First-principles data

compound; symmetry; case; expt.; functional; remark; result
Ni3Co4Ag; P3m1, #156; -2.25% biaxial strain in the (0001) plane, other dimensions held; -; MACE-MPA-0 (machine-learned potential); -; "E_strain 18.07 meV atom⁻¹; average of the two in-plane principal stresses (tension taken as positive) -11.59 GPa"
CuPt; Pmmn, #59; -; CuPt (R-3m): Debye temperature = 314 K (from the low-temperature heat capacity, on a sample with 50.44 at.% Pt); DFT (PBEsol); -; Debye temperature from elastic constants 259.7 K
scheelite-type WCaO4; -; -; -; HSE06@PBE; -; calculated electronic band gap 5.91 eV
Ni; Im-3m, #229; -; Ni (bcc, Im-3m): saturation moment per atom = 0.52 μB (film under 3.5 nm thick on GaAs(001)); DFT (PBEsol); -; net magnetic moment μ 0.55 μB/atom
Co5Cu3; Pmm2; -; -; DFT (PBEsol); -; cell volume per atom 10.8 A^3/atom
YCuO3; Pbcm; -; -; r2SCAN meta-GGA; -; formation enthalpy -2.34 eV per atom
Ba2TlKBr6; R3, #146; -; -; PET-OMAD-S (machine-learned potential); -; "polycrystalline shear modulus in the Voigt-Reuss-Hill approximation 3.26 GPa; Hill-averaged Young's modulus 9.11 GPa; C11 23.97 GPa; C12 17.27 GPa; C13 12.82 GPa; C33 12.88 GPa"
Cd2Hg3S2Se3; Cm; -3.6% biaxial strain in the (100) plane, other dimensions held; -; HSE06 hybrid DFT; -; calculated electronic band gap 0.73 eV
Ca4ZnSe5; R-3m; -; -; PET-MAD-S 1.6 (machine-learned potential); -; cell volume per atom 24.6 A^3/atom
AlCu6Ge; P4/mmm, #123; -; -; r2SCAN meta-GGA; -; cell volume per atom 12.2 A^3/atom
Sn2Cu2U; P4/nmm, #129; -; -; r2SCAN meta-GGA; doubtful: it includes the strain energy of another functional's geometry; formation enthalpy -0.11 eV per atom
AlHg2LiSe4; I-4, #82; -; -; WC; -; formation enthalpy -0.69 eV per atom